Ca2NiReO6 [I4/m] by r²SCAN → largest on-site spin moment 1.690 μ_B
monoclinic GaAlO3 [C2/m] by GGA-PBE → computed smallest valence-to-conduction band gap at the same k-point 3.357 eV [observed: GaAlO3 (alloy, R-3c): band gap 6.45 eV (film, XPS energy-loss onset)]
AuAg2Sn [Fm-3m], lattice parameters set to LiAg2Sn values by GGA-PBE → lowest ω_opt(Γ) (< 0 if imaginary) 93.36 cm^-1
Cu2InGaO4 [P2/m] by MACE-MPA-0 (machine-learned potential) → G_H 46.07 GPa, VRH-averaged elastic modulus E 123.5 GPa, Voigt-Reuss-Hill Poisson ratio ν_VRH 0.340, v_L (polycrystal) 5.609 km/s, transverse wave speed c_T in a polycrystalline solid 2.761 km/s, Debye temperature from elastic constants 393.5 K
LiInW2O8 (lithium indium double tungstate) [C2/c], shear strain of +3% between the [100] and [010] directions by GGA-PBEsol → strain energy per atom 1.221 meV atom⁻¹, stress in shear 1.121 GPa
WC-type vanadium(IV) carbide, under biaxial strain of -2% in the (0001) plane by GGA-PBEsol → mean atomic volume 9 Å^3/atom [observed: unstrained VC (Fm-3m): volume 9.14 Å³/atom (diffraction)]
rock-salt hafnium(III) nitride [Fm-3m] by r²SCAN → bulk modulus 292 GPa [observed: bulk modulus 306 GPa (rock salt)]
YSc2In3N6 [Cm] by r²SCAN (remark: doubtful) → effective mass of electrons 0.22 m_e